Formula, Space group, System, Theory, Remark, Result, expt.
Ge3 Pb1 Si2, Cm, -, DFT-PBE, -, mean distance from the Pb site to its 4 nearest neighbours 2.698 Å, -
Cu2 Mo1 Se6 Sn1, R3, -, DFT-PBE, -, energy of formation -0.20 eV/atom, -
LaScO3, P21/m, -, DFT-PBE, -, calculated band gap 3.88 eV, LaScO3 (Pnma): band gap = 6.0 eV (onset of optical conductivity)
Cd1 O2 Se1 Zr1, P4/mmm, -, DFT-PBEsol, -, energy of formation -1.79 eV/atom, -
Ba1 Nb2 O6 Sr1, P4/mmm, +3% biaxial strain in the (100) plane, DFT-PBE, -, calculated band gap 0.00 eV, -
Sr2CaTa3O9, Cmmm, -, DFT (LDA), -, energy of formation -3.26 eV/atom, -
Dy1 In1 Mn1, Pnma, -, DFT-PBE, -, energy of formation -0.14 eV/atom, -
SiGe, Ama2, -, MACE-MPA-0 (machine-learned potential), -, volume 21.7 Å³/atom, -
ordered GaSe0.75S0.25, P3m1, -, r2SCAN+D3(BJ), -, volume 23.7 Å³/atom, -
Mo2 S8 W1 Zr1, Pmm2, -, PBE+D3(BJ), "doubtful: the average over energy may be far from the value at the Fermi level itself, and can even change the other way", density of states within about 0.4 eV of the Fermi level 0.300 states/eV per atom, -
TaPt3SSe7, P3m1, -, LDA (VWN), -, calculated band gap 0.00 eV, -
Hf4 O15 Pb5 Zr1, Cmm2, +2% biaxial strain in the (001) plane, DFT-PBE, -, volume 15.0 Å³/atom, -
Ir1 Si4 Ti3, Pm, -, PET-OMat-S (machine-learned potential), -, lowest optical phonon at the zone centre (negative if imaginary) 105.0 cm⁻¹, -
S1 Se1 Ti1, -, two-dimensional crystal, DFT (LDA), -, density of states within about 0.2 eV of the Fermi level 0.284 states/eV per atom; mean in-plane Young's modulus of the sheet 67.93 N/m, -
O8 Sn3 Ti1, Fmm2, at 3 GPa, DFT-PBEsol, -, volume 26.6 Å³/atom, -
Lu6Cr6Mn17, Fm-3m, -, DFT-PBE, -, volume 14.5 Å³/atom, -
C1 O8 Si3, P3m1, -, DFT (LDA), -, calculated smallest direct gap 5.329 eV, -
cinnabar HgTe, P3121, -, DFT-r2SCAN, doubtful, lattice constant a 4.673 Å, -
cubic Ba2BiTaO6, Fm-3m, -, LAK, -, calculated smallest direct gap 3.327 eV, "Ba2BiTaO6 (R-3): band gap = 3.2 eV (film, 40 nm, optical absorption)"
Bi1 Sb1 Se2 Te1, -, "two-dimensional crystal, -1% biaxial strain in its plane", DFT-PBEsol, -, lowest optical phonon at the zone centre (negative if imaginary) 47.54 cm⁻¹, -
ordered AlAs0.75Sb0.25, Pmm2, "-2.4% biaxial strain in the (100) plane, other dimensions held", GFN1-xTB (tight binding), -, lowest optical phonon at the zone centre (negative if imaginary) -49.36 cm⁻¹, -
TaTiWC3, Imm2, -, DFT-PBE, -, "density of states within about 0.2 eV of the Fermi level 0.355 states/eV per atom; Drude plasma energy (mean over directions) 6.460 eV; resistivity times mean free path, ρλ (mean over directions) 8.274 10⁻¹⁶ Ω m²", -
In1 La6 Mg1, P4/mmm, -, PET-OMAD-S (machine-learned potential), -, volume 31.2 Å³/atom, -
ordered Sn0.75Ge0.25O2, Pmm2, -, SevenNet-0 (machine-learned potential), -, volume 11.9 Å³/atom, -
Ga1 In1 Se4 Tl2, P2/m, +1% biaxial strain in the (001) plane, PET-OMAD-S (machine-learned potential), -, "energy relative to the unstrained cell 1.318 meV/atom; mean in-plane stress, positive in tension 0.832 GPa", -
Co1 Cr1 Cu1 F6, P4_2nm, -, PBE+U, -, lattice constant a 4.816 Å; lattice constant c 9.616 Å, -
Mn2Au3Ni3, P-4m2, -, DFT-PBE, -, net moment 1.16 μB/atom, -
Zr3O, R-3c, +1.5% uniaxial strain along [0001], DFT-PBE, -, mean transverse strain -0.438 %, -
Lu1 O7 Sc1 Si2, C2, at 8 GPa, SevenNet-0+D3(BJ) (machine-learned potential), -, volume 11.4 Å³/atom, -
C2 Ge2 Pb1 Si3, Pm, at 20 GPa, PET-OMAD-S (machine-learned potential), -, volume 14.0 Å³/atom, -
Nb1 Ru4 Ta2 W1, P4mm, at 4 GPa, DFT-r2SCAN, -, density of states within about 0.2 eV of the Fermi level 0.846 states/eV per atom, -
Hf3VWC5, R3m, -, PET-OMat-S (machine-learned potential), -, volume 11.3 Å³/atom, -